DFT results

In₂AlGa₃P₄Sb₂ (Cm, no. 8) by rSCAN (remark: doubtful: it includes the strain energy of another functional's geometry) → ΔH_mix relative to InGa₂P₂Sb (Cm) and InAl₂P₂Sb (Cm) 11.91 meV per atom
1T-Sc₂CCl₂ by HSE06+D3(BJ) (remark: without LO-TO splitting) → highest phonon wavenumber at q = 0 (without LO–TO splitting) 631 cm-1
GeHf2C3 (P3m1) by r2SCAN (remark: without LO-TO splitting) → highest phonon wavenumber at q = 0 (without LO–TO splitting) 726 cm-1
Al₂NP (Pmc2₁, no. 26) by PBEsol (remark: doubtful) → average high-frequency dielectric constant 7.850, orientation-averaged phonon thermal conductivity at 300 K 50.39 W/(m·K), mean κ_lat of the monoisotopic crystal at T = 300 K 50.40 W/(m·K), n_avg (long-wavelength limit, mean over directions) 2.802
CdSiN₂ (I4̄2d, no. 122) by PBEsol → calculated minimum direct energy gap 2.309 eV
FeAl (Imma, no. 74), (001)-plane biaxial strain: +3% by r2SCAN → density of states N(E) averaged over approximately EF ± 0.2 eV 0.531 states/eV per atom, average Fermi velocity 4.110 10⁵ m/s, spin polarization around the Fermi energy -52.96 %, largest on-site spin moment 2.509 μB, E_strained − E_unstrained 19.05 meV per atom, average in-plane normal stress (+ tensile, − compressive) 7.524 GPa [experimental value: unstrained FeAl (Pm-3m): ordered moment = 0 μB (for Fe)]
CoPtSi₄ (P4/mmm, no. 123), 3 GPa by PBEsol → cell volume per atom 13.8 Å3/atom
TiPt₂Se₃Te₃ (P3m1, no. 156), same cell size and shape as HfPt₂Se₃Te₃ by r2SCAN+D3(BJ) → lowest optical-branch frequency at the BZ center (negative for an imaginary mode) 22.00 cm-1
FeTaTeSe₂ (Pm, no. 6) by MS-B86bl (remark: not the ground state; doubtful: it includes the strain energy of another functional's geometry) → ΔH_mix relative to FeTaTe₃ (P21/m) and FeTaSe₃ (P21/m) 7.012 meV per atom
Pt₃Au (P4/mmm, no. 123) by SevenNet-l3i5 (machine-learned potential) → formation energy per atom 0.05 eV per atom
Cs2NaLi3F6 (C2) by r2SCAN → calculated density 4.055 g/cm³, average nearest-neighbor distance 2.102 Å, a 5.787 Å, cell parameter along the b axis 10.37 Å, unit-cell edge length c 5.783 Å, conventional-cell β 90.24 °
LuTaS₄ (P2/c, no. 13) by PBEsol → isotropic aggregate VS 2.147 km s⁻¹, θD from elastic constants 262.4 K
BaAu2Ge2 (I4/mmm) by HISS+SOC → calculated band-gap energy 0.00 eV
CrGa2O4 (P-3m1) by vdW-DF2 → calculated band-gap energy 0.00 eV
BaPb₂O₃ (Immm, no. 71) by HLE17 → CBM effective mass 0.37 m_0
Ag2Zn5Al (I4/mmm) by HSE06 (remark: doubtful: it includes the strain energy of another functional's geometry) → formation energy per atom 0.02 eV per atom